Calculated properties

HgMg2Zn2STe4 (No. 1) was studied in HSE06, where its theoretical band gap Eg equals 1.94 eV.
In5AlAs6 (Pm) was studied in PET-MAD-S 1.6 (machine-learned potential), where its heat of formation equals -0.41 eV/atom.
ZnGeS3 (No. 148) was studied in HSE06, where its theoretical Eg (direct) equals 2.111 eV and its directionally averaged hole effective mass (harmonic mean) equals 0.465 mₑ.
K3SeO4F (I4/mcm) was studied in LAK (remark: doubtful: it includes the strain energy of another functional's geometry), where its heat of formation equals -1.94 eV/atom.
In the lab, Cr3Pt (Pm-3n) at ambient pressure shows a volume of 13.03 Å³/atom (diffraction). Within PBEsol, A15 Cr3Pt (at 2.5 GPa) is found to have a mean atomic volume of 12.2 Å³ per atom.
Within LAK, LuYAl6 (No. 123) is found to have a density of states within about 0.2 eV of the Fermi energy of 0.299 states/eV per atom.
CoHfF6 (No. 148) was studied in PBEsol, where its net spin moment equals 0.38 μB per atom.
Within PBEsol, NpBr3 (neptunium(III) bromide) (No. 176) (+1.6% biaxial strain in the (0001) plane) is found to have a net spin moment of 1.00 μB per atom.
PN2F5 (No. 71) was studied in G0W0+BSE, where its lowest direct exciton binding energy equals 6.130 eV, its energy of the first bright exciton equals 10.38 eV and its refractive index n at 589 nm with electron-hole interaction equals 1.313.
Within r2SCAN, Ge7S2SeTe4 (No. 160) (-0.8% biaxial strain in the (0001) plane) is found to have a mean atomic volume of 25.1 Å³ per atom.
CsB3S5 (No. 1) (+1.5% uniaxial strain along [100]) was studied in PBEsol, where its effective mass of electrons equals 1.08 mₑ.
La2GeBr2 (No. 164) was studied in r2SCAN+D3(BJ), where its theoretical band gap Eg equals 0.59 eV.